Within MACE-MPA-0 (machine-learned potential), Ag2InGaTeSe3 (P1) is found to have a cell volume per atom of 28.9 A^3/atom. CdZnSSe (R3m) was studied in Stillinger-Weber (force field), where its cell volume per atom equals 23.6 A^3/atom. PdCuAl2 (Fm-3m) was studied in LDA, where its cell volume per atom equals 13.2 A^3/atom. Within LDA, Li4 Ta3 W3 (Amm2, No. 38) is found to have a cell volume per atom of 15.9 A^3/atom. HgZnSSe (R3m) (-1.5% biaxial strain in the (0001) plane) was studied in PET-OMAD-S (machine-learned potential), where its cell volume per atom equals 23.3 A^3/atom. Ga2 In1 N5 Sc2 (C2/m, No. 12) was studied in HSE06, where its cell volume per atom equals 10.8 A^3/atom. Cu2 La1 Ni1 (R3m, No. 160) was studied in r2SCAN, where its cell volume per atom equals 17.9 A^3/atom. Within HSE12s+SOC, In1 La1 Ni2 (R3̄m, No. 166) is found to have a cell volume per atom of 19.9 A^3/atom. Within SevenNet-0 (machine-learned potential), Co1 Hf4 (I4/m, No. 87) (at 6 gigapascals) is found to have a cell volume per atom of 18.8 A^3/atom. Within BLYP, As4 Cd1 Si2 Zn1 (I4̄, No. 82) is found to have a cell volume per atom of 24.8 A^3/atom. Cu4 Pd1 Sb1 (F4̄3m, No. 216) was studied in HSE06, where its cell volume per atom equals 14.1 A^3/atom. Within MACE-MPA-0 (machine-learned potential), Ti6SeO5 (P-62m) is found to have a cell volume per atom of 10.8 A^3/atom. Within PET-OMAD-S (machine-learned potential), Au1 In1 Te2 (P1, No. 1) (under biaxial strain of -1.6% in the (001) plane) is found to have a cell volume per atom of 29.1 A^3/atom. Mg2AgAlSe4 (I-42m) (+1.6% biaxial strain in the (001) plane) was studied in r2SCAN, where its cell volume per atom equals 25.7 A^3/atom. 2H-BaNiO₃ (under biaxial strain of +0.75% in the (101̄0) plane) was studied in r2SCAN+rVV10, where its cell volume per atom equals 13.1 A^3/atom. Experimentally, unstrained BaNiO3 (P63/mmc) has a volume of 13.20 Å³/atom (diffraction). Cd3 Mg2 Se1 Te4 (I4̄m2, No. 119) (at 1 gigapascals) was studied in r2SCAN+D3(BJ)-ATM+SOC, where its cell volume per atom equals 31.8 A^3/atom.